According to PBEsol, Ge2Ta2Y (I4/mmm, tetragonal) has a V/N of 19.0 Å³ per atom.

According to r2SCAN, CrO6Sr2W double perovskite (I4/m, tetragonal) has a V/N of 12.0 Å³ per atom.

According to PBEsol, MoNV (P4/nmm, tetragonal) (on the lattice of NbMoN) has a minimum optical phonon frequency ω_min at the Γ point (imaginary modes negative) of 111.3 1/cm.

At the r2SCAN level, AuPd2Zn (P4/mmm) (remark: doubtful: two programs disagree under PBEsol) shows an a-axis length of 4.110 angstrom and a unit-cell edge length c of 3.609 angstrom.

At the PBEsol+DMFT level, InMn2Rh (F-43m, cubic) (on the lattice of Mn2CoIn) shows a computed band-gap energy of 0.00 eV.

At the HSEsol level, CdMgTe3Zn (R3m, rhombohedral) shows a bulk modulus B of 44 GPa.

At the DD-r²SCANH level, I4In2Se (I4/mmm, tetragonal) shows a computed minimum vertical band gap of 2.399 eV.

According to HISS, cadmium monoxide (Fm-3m, cubic) (+2.4% biaxial strain in the (001) plane, other dimensions held) (remark: doubtful) has a computed minimum vertical band gap of 3.035 eV. Experiment gives unstrained CdO (rocksalt, Fm-3m) a smallest direct gap of 2.3 eV (optical band gap).

According to PET-OMAD-S (machine-learned potential), NbW2 (Cmcm, orthorhombic) (-1.2% biaxial strain in the (100) plane) (remark: without LO-TO splitting) has a highest-frequency Γ mode without LO–TO splitting of 254 1/cm.

According to SevenNet-l3i5 (machine-learned potential), Cu3SbS4 (P-43m) (remark: without LO-TO splitting) has a highest-frequency Γ mode without LO–TO splitting of 291 1/cm. In experiments on Cu3SbS4 (I-42m), the highest zone-centre phonon is 344 cm⁻¹ (film, Raman).

At the LDA+U level, V4I3Br5 (Cm) (remark: not the ground state; doubtful) shows an average electron effective mass of 2.94 m_e.

At the LDA level, CdPb5Se3Te3 (P3m1, trigonal) shows a V/N of 28.5 Å³ per atom.

According to PBEsol, GaSSe2TeYZn (P1, triclinic) (on the lattice of ZnInGaSe2STe) (remark: without LO-TO splitting) has a highest-frequency Γ mode without LO–TO splitting of 329 1/cm.

At the PET-MAD-S 1.6 (machine-learned potential) level, Ga3InO6 (R-3, rhombohedral) shows a V/N of 11.0 Å³ per atom.

According to PBEsol, Mg2O7SrTi2 (Imm2, orthorhombic) (-2% uniaxial strain along [100]) has a static dielectric constant κ of 116.5.

According to r²SCAN-L, Al4Lu3Y (Im-3m, cubic) has a computed band-gap energy of 0.00 eV.

According to LDA, NaCuHgSiSSe3 (P1) has a computed minimum vertical band gap of 0.263 eV.

At the LDA level, Ba4MgS5 (R-3m, rhombohedral) shows a m_h* (harmonic average over directions) of 0.605 m_e.

According to LDA, LaPt2Ge2 (I4/mmm) (on the lattice of LaFe2Ge2) has a density of states within about 0.2 eV of the Fermi energy of 0.710 states/eV per atom.

At the r2SCAN level, aluminum orthoniobate (Pnc2, orthorhombic) (remark: without LO-TO splitting) shows a highest-frequency Γ mode without LO–TO splitting of 883 1/cm.

According to TASK, AlCuSnTe4 (I-4, tetragonal) has a m_h* (harmonic average over directions) of 0.371 m_e.

According to PBEsol, Co3PtSc2 (R-3m, rhombohedral) has a minimum optical phonon frequency ω_min at the Γ point (imaginary modes negative) of 105.1 1/cm.

According to r2SCAN, zinc monoxide (P42/mmc, tetragonal) has a minimum optical phonon frequency ω_min at the Γ point (imaginary modes negative) of -34.20 1/cm.

According to SevenNet-l3i5 (machine-learned potential), AsCaMn2N (Cmcm, orthorhombic) has a V/N of 14.7 Å³ per atom.